DFT results

Ba1 Ge1 Ni1 (space group Pnma, No. 62), silicon-on-germanium substitution, 1 in 8 / DFT-PBEsol / density of states within about 0.4 eV of the Fermi energy 0.596 states/eV per atom
CsPrZnTe3 (space group Cmcm) / DFT-PBEsol / density of states within about 0.4 eV of the Fermi energy 0.942 states/eV per atom / spin polarization near E_F 99.91 % / largest local magnetic moment (spin contribution) 2.086 μ_B
Co3 Pd1 Pt1 (space group R3m, No. 160) / DFT-PBEsol / density of states within about 0.4 eV of the Fermi energy 1.060 states/eV per atom / spin polarization near E_F -62.90 % / largest local magnetic moment (spin contribution) 1.904 μ_B
Pd1 Zn11 Zr1 (space group P-1, No. 2), neutral zinc-site vacancy (next to 10 Zn), 26-atom cell / HSEsol / density of states within about 0.4 eV of the Fermi energy 0.303 states/eV per atom
Al4 Co1 Cu5 (space group C2/m, No. 12) / DFT-PBEsol / density of states within about 0.4 eV of the Fermi energy 0.500 states/eV per atom / spin polarization near E_F -20.19 % / largest local magnetic moment (spin contribution) 0.643 μ_B
Sc1 Si1 Te5 Y4 (space group C2/m, No. 12) / DFT-r2SCAN / density of states within about 0.4 eV of the Fermi energy 0.254 states/eV per atom / mixing enthalpy with respect to C2/m Sc5SiTe5 and C2/m Y5SiTe5 22.44 meV atom⁻¹
C1 O1 Zr4 (space group Pnc2, No. 30) / r2SCAN+SOC / density of states within about 0.4 eV of the Fermi energy 0.681 states/eV per atom
W3B2 (space group P4/mbm), neutral B vacancy, 30-atom cell / HISS / density of states within about 0.4 eV of the Fermi energy 0.322 states/eV per atom
C1 Co1 Fe1 Mn1 Sc1 (space group Pmmm, No. 47) / DFT-r2SCAN / density of states within about 0.4 eV of the Fermi energy 0.666 states/eV per atom / spin polarization near E_F -23.71 % / largest local magnetic moment (spin contribution) 2.145 μ_B
Ir1 Pt1 Rh2 (space group P4/mmm, No. 123), gold-on-rhodium substitution, 1 in 16 / DFT (LDA) / density of states within about 0.4 eV of the Fermi energy 1.258 states/eV per atom
Fe4 Sc1 Ta1 (space group F-43m, No. 216) / MS-B86bl / density of states within about 0.4 eV of the Fermi energy 0.664 states/eV per atom / spin polarization near E_F -1.81 % / largest local magnetic moment (spin contribution) 2.078 μ_B; vs expt.: Fe4 Sc1 Ta1 (alloy, P63/mmc): ordered moment = 0.32 μB (for Fe, 1.5 K, neutron powder diffraction)
La2PdZn4Ga3 (space group P-4m2), neutral Ga-on-La antisite, 30-atom cell / DFT-PBEsol / density of states within about 0.4 eV of the Fermi energy 0.456 states/eV per atom